crystal	space group	case	observed	theory	mean atomic volume [Å3/atom]
Mg5CdZn2O8	P4/mmm	at 10 GPa	-	r²SCAN	10
CdMgCs2Br6	Fm-3m	-	-	PBEsol	32
Mg5SSeTe3	R3m	ε_[0001] = +0.8%, uniaxial	-	PET-MAD-S 1.6+D3(BJ) (machine-learned potential)	29
Cu2ZnGeTeSe3	Cm	-	-	LDA	22
ordered Mg0.5Zn0.5La2	P4/mmm	-	-	r²SCAN	31
SnGe2Si5	Pmm2	-	-	r²SCAN	22
Ni6Rh3Sc2Y	C2/m	-	-	PBEsol	14
Mg2PN3	Cmc21	biaxially strained by -1% in the (100) plane	unstrained Mg2PN3 (Cmc21): volume = 10.87 Å³/atom (diffraction)	PET-MAD-S 1.6 (machine-learned potential)	11
AlTe	Fm-3m	-	-	r²SCAN	25
YNi2Si2	I4/mmm	-	volume = 14.97 Å³/atom (diffraction)	PBEsol	15
SnNi6Ta	P4/mmm	biaxially strained by +1% in the (110) plane	-	PBEsol	12
In4CdSb4Se	R3m	-	-	SevenNet-l3i5 (machine-learned potential)	35
Rb2AsOF5	I4mm	-	-	vdW-DF2	18
Ti2MgB6	P6/mmm	-	-	LDA	8
Sn6SSeTe4	P3m1	-	-	r2SCAN+rVV10	30
Al2CuAsTe2	I-4m2	-	-	HSE06	26
Ir2Mg	Fd-3m	-	Ir2Mg (P63/mmc): volume = 16.17 Å³/atom (diffraction)	optB86b-vdW	17
Cd4ZnO5	I4	-	-	r²SCAN	12
VMnGa	I4mm	-	-	HSE06	12
Pd2NiNb3Ti6	Cmmm	-	-	BEEF-vdW	16
BeSe	P42/mnm	+1% uniaxial strain along [001]	-	PBEsol	18
D019 Co3W	P63/mmc	-	volume = 11.69 Å³/atom (diffraction)	PBEsol	11
Ga4Pb3CaO10	P1	-	-	SevenNet-0 (machine-learned potential)	14
Ag2O3	Fdd2	-	volume = 12.36 Å³/atom (diffraction)	r²SCAN	12
Mg5Sr	F-43m	-	-	r²SCAN	27
CsCdHgGaSe4	C2	-	-	PBEsol	30
CdPb3Se4	C2/m	-	-	r²SCAN	28
CaScTaAu2	I-4m2	-	-	PBEsol	22
ZnCd2MgSO3	Pm	-	-	HSE06	16
cooperite (PtS)	-	under an applied pressure of 3 GPa	PtS (P42/mmc) at ambient pressure: volume = 18.36 Å³/atom (diffraction)	r²SCAN	18
AlGa3PSb3	Cm	biaxially strained by +2% in the (010) plane	-	r²SCAN	27
PtRh2W3	P4/mmm	-	-	SevenNet-0 (machine-learned potential)	15